Calculated properties

[DSH] monoclinic MgSbTe₂Br in #12, in the MgSbTe₂I lattice: calculated lowest direct bandgap = 1.947 eV
[r2SCAN+D3(BJ)] triclinic PdS₂Br₆ in #2: calculated lowest direct bandgap = 1.379 eV
[rVV10] triclinic C₂₄H₁₈NPS in #2: calculated lowest direct bandgap = 2.722 eV
[HSE] hexagonal NaTaO₂ in #194: calculated lowest direct bandgap = 2.527 eV
[HSE] tetragonal ordered Hf₀.₇₅Zr₀.₂₅O₂ in #111: calculated lowest direct bandgap = 6.200 eV
[r2SCANh] SnMg7S6Se2 in P3m1: calculated lowest direct bandgap = 2.118 eV
[r2SCAN+SOC] orthorhombic ordered MgTe₀.₂Se₀.₈ in #71, (100) plane strained biaxially by +2%, remaining dimensions unchanged: calculated lowest direct bandgap = 1.310 eV
[HSE] monoclinic Ba₃Sc₂Bi₄ in #12, (100) in-plane biaxial strain of -1.5%: calculated lowest direct bandgap = 0.997 eV
[r2SCAN0] monoclinic ZnHg₂S₃ in #9: calculated lowest direct bandgap = 1.978 eV, median photon energy of the optical transitions = 6.770 eV
[HSE] hexagonal Ga₂CuAgO₄ in #187: calculated lowest direct bandgap = 3.083 eV, Hill-averaged shear modulus G_H = 53.84 GPa, modulus of elasticity (Hill average) = 145.4 GPa, elastic stiffness c11 = 251.6 GPa, elastic stiffness c12 = 91.57 GPa, elastic stiffness c13 = 87.34 GPa
[GW (G0W0 from r2SCAN)] cubic Cd₆ZrO₈ in #225, at 2 GPa: calculated lowest direct bandgap = 1.335 eV
[r2SCAN+D4] corundum-type In2O3 in R-3c, +6.75% shear strain between [1-100] and [11-20]: calculated lowest direct bandgap = 1.748 eV; vs experimental value: In2O3 (Ia-3): optical gap = 3.75 eV (undoped)
[rev-vdW-DF2] triclinic C₂₄H₂₀ClNO₂Te₂ in #2: calculated lowest direct bandgap = 0.743 eV
[HSE12s] triclinic C₁₂H₁₂As₂S₂ in #2, at 3 GPa: calculated lowest direct bandgap = 2.328 eV, hole eff. mass (directional harmonic avg.) = 0.966 m_0
[HSE] PbSnO3 in C2/m: calculated lowest direct bandgap = 3.143 eV; vs experimental value: PbSnO3 (Fd-3m): band gap = 2.8 eV (powder, UV-vis diffuse reflectance)
[rVV10] triclinic C₇H₇ClO₄ in #2, at 0.5 GPa: calculated lowest direct bandgap = 2.690 eV